DFT results

GeS3Se3Sn2 in Cm, #8 / rev-vdW-DF2 / volume per atom 24 Å^3/atom
O2Sn in P3221, #154 / WC / calculated smallest direct gap 1.860 eV [measured: O2Sn (tetragonal, P42/mnm): band gap 3.6 eV]
Al2Ga3InN6 in P3m1, #156, substitutional C on the N site (next to 4 Al), sublattice concentration 1/18 / DFT (PBE) / cell parameter a 3.261 Å / c lattice constant 15.86 Å / average distance from the impurity site to the 4 nearest atoms 2.001 Å / change in average atomic volume 0.951 %
CoFe2Ni(110) slab in P4/mmm, #123, slab thickness = 3.4 Å / vdW-DF-C09 / work function 4.5 eV
α-O2Pt in P-3m1, #164, 2D sheet, 2L / DFT (PBEsol) / E_vac − E_CBM 5.7 eV
corundum-type Ga2O3(0001) slab, slab thickness = 4.5 Å / GLLB-SC / calculated Eg 5.2 eV [measured: bulk Ga2O3 (α, corundum, R-3c): band gap 5.1 eV]
WMoS2Se2 in Cm, sheet, 2 layers / SCAN / calculated Eg 0.9 eV [measured: WMoS2Se2 (alloy, P63/mmc): optical gap 1.74 eV (nanostructure, UV-Vis absorbance)]
ordered Cs0.5K0.5F in P4/mmm, #123 / PBEsol+D3(BJ) / electron effective mass 0.48 m_0
Au3CuSn4 in C2/m, (100) surface, 5.5 Å film / DFT (PBE) / work function 4.5 eV
B20 OsSi / DFT-LDA / calculated widest band gap in the vicinity of the Fermi level 0.479 eV / calculated HOMO-LUMO gap 0.479 eV [measured: band gap 0.34 eV (direct)]
orthorhombic Br3CsPb(010) slab in Pnma, #62, slab thickness = 9.1 Å / optB86b-vdW / E_vac − E_CBM 2.8 eV
baddeleyite-type TiO2 in P21/c, (001) surface, 7.5 Å film / r2SCAN meta-GGA / average nearest-neighbor distance ⟨dNN⟩ 1.833 Å / film thickness (nucleus to nucleus) 6.822 Å / minimum nearest-neighbour distance 1.788 Å